Simulation summary

Q: What does r2SCAN give for a Hf dopant on a Ti site (HfTi) in AlCu2Ti (space group Fm-3m) (1 in 8)?
A: The lattice constant a is 6.005 Å, the mean distance from the doped site to its 8 nearest neighbours is 2.661 Å and the change in volume per atom is 1.209 %.

Task: estimate the r2SCAN result for Mo7Nb (space group R-3m).
Answer: lattice constant a 8.954 Å and lattice constant c 10.98 Å

Task: estimate the r2SCAN result for SrCu4As2 (space group P42/mnm).
Answer: lattice constant a 7.632 Å and lattice constant c 3.923 Å

Task: estimate the PBEsol result for Ir3Ni4 (space group I4/mmm).
Answer: lattice constant a 2.653 Å, lattice constant c 23.98 Å, density 15.96 g/cm³, mean distance to the nearest neighbour 2.501 Å and mean distance from Ni to its 12 nearest neighbours 2.555 Å

Task: estimate the PBEsol result for a Zn dopant on a Ga site (ZnGa) in GaNNb2 (space group P6_3/mmc) (25% Zn).
Answer: lattice constant a 3.111 Å, lattice constant c 13.28 Å, mean distance from the doped site to its 12 nearest neighbours 2.965 Å and change in volume per atom -0.171 %

Q: What does PBEsol give for Ru5Rh3Co4 (space group P3m1)?
A: The lattice constant a is 2.649 Å and the lattice constant c is 24.76 Å.

Q: What does r2SCAN give for Au4In2SbSn (space group I4/mmm)?
A: The lattice constant a is 5.658 Å, the lattice constant c is 11.50 Å, the density is 11.35 g/cm³, the mean distance to the nearest neighbour is 2.829 Å and the shortest distance between two atoms is 2.829 Å.

Q: What does r2SCAN give for C3Si5 (space group I-42m)?
A: The lattice constant a is 4.646 Å, the lattice constant c is 9.208 Å, the density is 2.948 g/cm³, the mean distance to the nearest neighbour is 1.964 Å and the mean distance from Si to its 3 nearest neighbours is 2.000 Å.

Task: estimate the r2SCAN result for Na substituting for Sr in Sr2SnO4 (space group P42/ncm) (1 in 8).
Answer: lattice constant a 5.766 Å, lattice constant c 12.48 Å, mean distance from the doped site to its 7 nearest neighbours 2.687 Å and change in volume per atom -0.403 %

Task: estimate the r2SCAN result for an In dopant on a Ni site (InNi) in CdF6NiRb2 (space group Fm-3m) (1 in 4) (remark: not the ground state).
Answer: lattice constant a 8.583 Å, mean distance from the doped site to its 6 nearest neighbours 2.087 Å and change in volume per atom 4.333 %

Task: estimate the PBEsol result for Mn2Pt6Ni (space group Fmmm) (remark: not the ground state).
Answer: lattice constant a 3.862 Å, lattice constant b 11.27 Å, lattice constant c 11.58 Å, density 17.64 g/cm³, mean distance to the nearest neighbour 2.604 Å and shortest distance between two atoms 2.583 Å

Task: estimate the r2SCAN result for a Hg dopant on a Ga site (HgGa) (6-fold site) in α-Ga4GeO8 (space group C2/m) (1 in 8).
Answer: lattice constant a 12.71 Å, lattice constant b 3.032 Å, lattice constant c 9.600 Å, mean distance from the doped site to its 6 nearest neighbours 2.218 Å and change in volume per atom 5.634 %

Task: estimate the r2SCAN result for a Ca dopant on an Y site (CaY) (8-fold site) in Ag2LaY3 (space group P4/mmm) (1 in 12).
Answer: lattice constant a 3.633 Å, lattice constant c 12.70 Å, mean distance from the doped site to its 8 nearest neighbours 3.232 Å and change in volume per atom 0.459 %

Q: What does HSE06 give for C2KPdRb (space group P31m)?
A: The lattice constant a is 9.167 Å and the lattice constant c is 10.56 Å.

Q: What does r2SCAN give for a Te dopant on a Bi site (TeBi) in BiMgRb (space group P4/nmm) (1 in 8)?
A: The lattice constant a is 5.008 Å, the lattice constant c is 8.733 Å, the mean distance from the doped site to its 4 nearest neighbours is 3.043 Å and the change in volume per atom is 1.410 %.

Q: What does r2SCAN give for ClO3ScSr2 (space group P4/nmm)?
A: The lattice constant a is 4.090 Å and the lattice constant c is 14.13 Å.
Experimentally, it has a = 4.081, c = 14.111 Å (single crystal, X-ray diffraction).

Task: estimate the HSE06 result for a Bi dopant on a S site (BiS) in CuKMgS2 (space group P-1) (1 in 12).
Answer: lattice constant a 7.224 Å, lattice constant b 5.556 Å, lattice constant c 6.463 Å, mean distance from the doped site to its nearest neighbour 2.524 Å and change in volume per atom 2.949 %

Q: What does r2SCAN give for a Pt dopant on a Pd site (PtPd) (site 2 of 3) in As3Ba2Pd4Zn (space group P-4m2) (1 in 16)?
A: The lattice constant a is 4.532 Å, the lattice constant c is 10.21 Å and the change in volume per atom is 0.180 %.

Q: What does r2SCAN give for a Sn dopant on a Rh site (SnRh) in a sheet of RhS3Sb (1 in 8)?
A: The lattice constant a is 3.669 Å, the lattice constant b is 6.430 Å, the height between the outermost atoms is 6.394 Å, the mean distance from the doped site to its 6 nearest neighbours is 2.711 Å and the change in area per atom is 1.713 %.

Task: estimate the r2SCAN result for Al3Ga4InN8 (space group P3m1).
Answer: lattice constant a 3.196 Å and lattice constant c 20.86 Å

Task: estimate the r2SCAN result for GaAl2PAs2 (space group P3m1).
Answer: lattice constant a 3.966 Å and lattice constant c 19.41 Å

Q: What does PBEsol give for C4Ge3Si (space group Cm)?
A: The lattice constant a is 6.516 Å, the lattice constant b is 6.509 Å, the lattice constant c is 5.471 Å, the density is 5.136 g/cm³, the mean distance to the nearest neighbour is 1.783 Å and the β of the conventional cell is 125.0 °.

Task: estimate the PBEsol result for a Ni dopant on a Mn site (NiMn) in MnRuSnTi (space group F-43m) (1 in 8).
Answer: lattice constant a 6.145 Å, mean distance from the doped site to its 8 nearest neighbours 2.674 Å and change in volume per atom -0.049 %

Q: What does r2SCAN give for a Pd dopant on a Rh site (PdRh) in CCoRh2Sc (space group P4/mmm) (1 in 12)?
A: The lattice constant a is 4.107 Å, the lattice constant c is 3.747 Å, the mean distance from the doped site to its 2 nearest neighbours is 2.078 Å and the change in volume per atom is 0.468 %.